| formula | symmetry | case | method | remark | result | experiment |
|---|---|---|---|---|---|---|
| HgCd2Se3 | Cc | (001) in-plane biaxial strain of +1.5%, no out-of-plane cell relaxation | HSEsol | - | calculated smallest direct gap 0.768 eV; energy relative to the unstrained cell 4.980 meV/atom; mean in-plane stress, positive in tension 1.826 GPa | - |
| ScKS2 | P-3m1 | - | HSE06 | - | calculated smallest direct gap 3.377 eV | - |
| ZrSiC2 | P3m1 | +1.2% biaxial strain parallel to (0001) | HSE06 | - | calculated smallest direct gap 1.637 eV | - |
| Sn2CGe | I-42d | - | HSE06 | - | calculated smallest direct gap 0.495 eV | - |
| CdPb4STe4 | R3m | - | HSE06 | - | calculated smallest direct gap 1.009 eV; hole mass (harmonic mean over directions) 0.200 m_e | - |
| Sc4GaAs5 | Imm2 | on the lattice of In4GaAs5 | HSE06 | - | calculated smallest direct gap 2.173 eV | - |
| BeSe (beryllium selenide) | P4_2/mnm | - | HSE06 | - | calculated smallest direct gap 4.311 eV | BeSe (zincblende, F-43m): smallest direct gap 5.5 eV (direct gap at zone centre) |
| GaAsO4 (gallium(III) arsenate) | I-4 | - | HISS | - | calculated smallest direct gap 6.811 eV | - |
| Pb4SrSe5 | Immm | - | optB88-vdW | - | calculated smallest direct gap 0.942 eV | - |
| CdCa2S3 | Immm | - | HSE06 | - | calculated smallest direct gap 1.677 eV | - |
| Cu4Zn2Si2Se5S3 | P1 | +6.75% shear strain between [001] and [100] | PBE0 | - | calculated smallest direct gap 2.738 eV | - |
| Zn2Cd2CaTe5 | R3m | - | MN15-L | - | calculated smallest direct gap 1.136 eV | - |
| SnMgPb2Te4 | R3m | same cell size and shape as Pb2CdSnTe4 | vdW-DF-C09 | - | calculated smallest direct gap 0.561 eV | - |
| Bi4SnO7 | P-3m1 | - | HSE06 | doubtful | calculated smallest direct gap 1.072 eV | - |
| NaIrS2 | R3m | - | mBJ | - | calculated smallest direct gap 1.934 eV | - |
| Rb2SeO2F4 | I4/mmm | - | HSE06 | - | calculated smallest direct gap 5.380 eV; shear modulus (Hill average) 7.63 GPa; Young's modulus (Hill average) 19.98 GPa; Poisson's ratio (Hill average) 0.309; longitudinal speed of sound in a polycrystal 2.765 km/s; transverse speed of sound in a polycrystal 1.453 km/s | - |
| delafossite CuYO2 | R-3m | - | SCAN+rVV10 | - | calculated smallest direct gap 2.962 eV | - |
| POFCl2 | P2_1/c | 2 GPa | vdW-DF2 | - | calculated smallest direct gap 5.539 eV | - |
| ZnCN2 (zinc carbodiimide) | I-42d | - | PBEsol | - | calculated smallest direct gap 3.862 eV | - |
| Sr2PbO4 | Pbam | - | HSE06 | - | calculated smallest direct gap 2.836 eV | optical gap 1.75 eV (roughly, at room temperature, by diffuse reflectance, on a powder) |
| NbAu3Se3Te | R3m | - | HSE06 | - | calculated smallest direct gap 2.074 eV | - |
| BiYK2S4 | P2/m | uniaxially strained by +2.25% along [100] | AM05 | - | calculated smallest direct gap 2.296 eV | - |
| CsAg2Br3 | Immm | - | MS1 | - | calculated smallest direct gap 2.321 eV | - |
| CuBa2O2F | R-3m | - | r²SCAN | - | calculated smallest direct gap 2.586 eV | - |
| Ag4Cl3Br | I-42m | uniaxially strained by -0.75% along [001] | HSE06 | - | calculated smallest direct gap 2.632 eV | - |
| chalcopyrite copper thiogallate | - | +1.5% biaxial strain parallel to (001) | GW (G₀W₀@HSE06) | - | calculated smallest direct gap 2.077 eV | unstrained CuGaS2 (chalcopyrite, I-42d): band gap 2.38 eV (298 K) |
| wurtzite gallium mononitride | P6_3mc | - | B3LYP | - | calculated smallest direct gap 3.564 eV | band gap 3.39 eV (wurtzite, 298 K) |
| MgBe2SeS2 | Cc | - | PBE0-1/3+SOC | - | calculated smallest direct gap 5.190 eV | - |
| GaInCdSe2Te2 | C2 | 4 GPa | HSE06 | - | calculated smallest direct gap 1.906 eV | - |
| Pt2Ti2GeSi | R3m | -1% biaxial strain parallel to (0001) | r²SCAN | - | calculated smallest direct gap 1.444 eV | - |
| Cu2TlCsBr3Cl | P1 | - | DD-RSH-CAM+SOC | - | calculated smallest direct gap 5.071 eV | - |
| GaSF | R3m | 4 GPa | DD-RSH-CAM | - | calculated smallest direct gap 5.876 eV | - |